Calculated properties

Within HSE06, PbSnMgTe3 (space group Imm2) (+2% biaxial strain in the (100) plane) is found to have a V/N of 31.9 Å^3/atom.

Within r²SCAN+SOC, HfLi₂F₆ (space group #162) (under 6 GPa pressure) is found to have a V/N of 10.1 Å^3/atom. As measured, HfLi2F6 (P-31m) at ambient pressure has a volume of 11.06 Å³/atom (293 K, diffraction).

HfScNO₂ (space group #24) (+2% isotropic strain within the (001) plane) was studied in PBEsol, where its V/N equals 12.3 Å^3/atom.

Nb5Se4 (space group I4/m) (+2% biaxial strain in the (110) plane) was studied in PBEsol, where its V/N equals 18.8 Å^3/atom.

Within PET-OMAD-S (machine-learned potential), Zn₅Te₂SSe₂ (space group #1) (61% unlike-species pairs, P1 ordering) is found to have a V/N of 23.8 Å^3/atom.

AlIn₅As₃Sb₃ (space group #38) was studied in BEEF-vdW (remark: doubtful: this method may have relaxed the cell to another structure than the given one), where its V/N equals 27.1 Å^3/atom.

Within LDA, GaKSe₂ (space group #122) is found to have a V/N of 26.9 Å^3/atom.

Within PET-OMat-S (machine-learned potential), Ga₃Al₃Mn₂ (space group #21) is found to have a V/N of 14.3 Å^3/atom.

Within CHGNet 0.3.0 (machine-learned potential), CrB-type ScSi (under 4 GPa pressure) is found to have a V/N of 17.4 Å^3/atom.

Co₃Cr (space group #139) (+1% isotropic strain within the (001) plane) was studied in MEAM (force field), where its V/N equals 11.2 Å^3/atom.

Within PET-OMat-S (machine-learned potential), NbNaS₂ (space group #187) (-3% isotropic strain within the (0001) plane) is found to have a V/N of 17.5 Å^3/atom. In experiments on unstrained NbNaS2 (P63/mmc), the volume is 17.81 Å³/atom (diffraction).

wurtz-stannite Ag2HgGeS4 (space group Pmn21) was studied in PBEsol, where its V/N equals 22.5 Å^3/atom.

FeNb2S6 (space group Cm) was studied in HSE06+D3, where its V/N equals 18.1 Å^3/atom.

Within rVV10, C₆H₈N₂O₂ (space group #14) (under 4 GPa pressure) is found to have a V/N of 7.3 Å^3/atom. When C6H8N2O2 (P21/c) at ambient pressure is measured, the volume is 9.31 Å³/atom (293 K, diffraction).

Within SevenNet-l3i5 (machine-learned potential), Sn₃AgAu₃ (space group #8) (+1% isotropic strain within the (100) plane) is found to have a V/N of 23.1 Å^3/atom.

Within PET-OMat-S (machine-learned potential), Ag2CdSiSe2Te2 (space group Fmm2) is found to have a V/N of 29.4 Å^3/atom.